Computed values

* monoclinic TaW3Ag (space group Cm), at 2.5 GPa: SevenNet-l3i5 (machine-learned potential) volume 17 Å³ per atom
* sulvanite Cu3NbSe4 (space group P-43m): PET-OMAD-S (machine-learned potential) volume 22 Å³ per atom
* wurtzite InSb (space group P63mc): PET-MAD-S 1.6 (machine-learned potential) volume 35 Å³ per atom; vs observed: InSb (F-43m): volume = 33.98 Å³/atom (diffraction)
* rhombohedral In4AuSb5 (space group R3m): vdW-DF volume 38 Å³ per atom
* Heusler AuCuZn2: PBE+D3 volume 14 Å³ per atom; vs observed: volume = 14.38 Å³/atom (diffraction)
* Mn2ZrTiO6 (space group R3), -1.5% biaxial strain in the (0001) plane: SevenNet-0 (machine-learned potential) volume 12 Å³ per atom
* hexagonal boron arsenide (space group P63/mmc), biaxial ε∥ = +0.5%, (0001) plane: GFN1-xTB (tight binding) volume 17 Å³ per atom; vs observed: unstrained BAs (F-43m): volume = 13.63 Å³/atom (diffraction)
* Pb2ZnCl6 (space group I4/mmm): DFT (PBE) volume 25 Å³ per atom
* tetragonal TaMoN (space group I-4m2): r2SCAN meta-GGA volume 13 Å³ per atom; vs observed: TaMoN (P4/nmm): volume = 12.34 Å³/atom (diffraction)
* hexagonal SrMg4Al (space group P-6m2): DFT-LDA volume 25 Å³ per atom
* tetragonal ordered Ga0.8Al0.2P (space group I-4m2): r2SCAN meta-GGA volume 20 Å³ per atom
* cubic palladium monosilicide (space group Pm-3m): DFT-LDA volume 14 Å³ per atom; vs observed: PdSi (Pnma): volume = 14.65 Å³/atom (diffraction)
* KInBr2 (space group P-3m1): DFT (PBEsol) volume 35 Å³ per atom
* monoclinic ordered W0.8Mo0.2N (space group Cm), at 8 GPa: DFT (PBE) volume 10 Å³ per atom
* cubic CsTlF3 (space group Pm-3m): PBE+D3(BJ) volume 22 Å³ per atom
* tetragonal FePd6Au (space group P4/mmm), biaxial ε∥ = +1%, (110) plane: DFT (PBE) volume 15 Å³ per atom
* B2 MgAg (space group Pm-3m): AM05 volume 18 Å³ per atom; vs observed: volume = 16.85 Å³/atom (diffraction)
* tetragonal ordered Sr0.5Ca0.5RuO3 (space group I-42m), uniaxial strain ∥ [100]: +1%: SevenNet-0 (machine-learned potential) volume 12 Å³ per atom
* trigonal SnZr2WTe8 (space group P3m1): rev-vdW-DF2 volume 29 Å³ per atom
* rhombohedral bismuth oxide fluoride (space group R-3m): r2SCAN meta-GGA volume 15 Å³ per atom; vs observed: BiOF (P4/nmm): volume = 14.57 Å³/atom (diffraction)
* tetragonal ordered Al0.75In0.25N (space group I4/mmm): DFT (PBEsol) volume 10 Å³ per atom
* tetragonal Sn5OSe4 (space group I4/mmm): DFT (PBEsol) volume 24 Å³ per atom
* tetrataenite (NiFe), biaxial ε∥ = -0.75%, (001) plane: PET-OMat-S (machine-learned potential) volume 11 Å³ per atom; vs observed: unstrained NiFe (P4/mmm): volume = 11.49 Å³/atom (diffraction)
* Cd2STe (space group Cm): DFT (PBE) volume 26 Å³ per atom